Q: What does HSE give for CdCl2-type cobalt chloride (-1.6% [11-20] uniaxial strain)?
A: The computed band gap is 4.11 eV.
In experiments on unstrained CoCl2 (R-3m), the optical gap is 3.35 eV (single crystal, charge-transfer absorption edge).

Task: estimate the HSE06@PBE result for ordered W0.5Mo0.5Se0.5S0.5Te (P3m1, trigonal).
Answer: computed band gap 0.74 eV

Q: What does r²SCAN give for PtPdTe4 (P2_1/c, monoclinic) (-1.2% [001] uniaxial strain)?
A: The computed band gap is 0.00 eV.

Q: What does HSE give for Li6NAs (P-6m2, hexagonal)?
A: The computed band gap is 0.94 eV.

Q: What does WC give for Cs4PbCTe (R3m)?
A: The computed band gap is 0.91 eV.

Task: estimate the HSE result for RbAgI2 (P-3m1) (at 4 GPa).
Answer: computed band gap 3.56 eV

Task: estimate the GW (G0W0 from PBE) result for B1 magnesium oxide.
Answer: computed band gap 6.88 eV
When MgO (Fm-3m) is measured, the band gap is 7.8 eV (magnesia).

Task: estimate the GGA-PBEsol result for a 2D sheet of boron antimonide.
Answer: computed band gap 0.32 eV